DFT results

PBEsol run on w-boron nitride finished: ΔH_f = -1.37 eV/atom [expt.: formation enthalpy = -263.2 kJ/mol, or -1.364 eV/atom (powder, 298.15 K, fluorine bomb calorimetry)]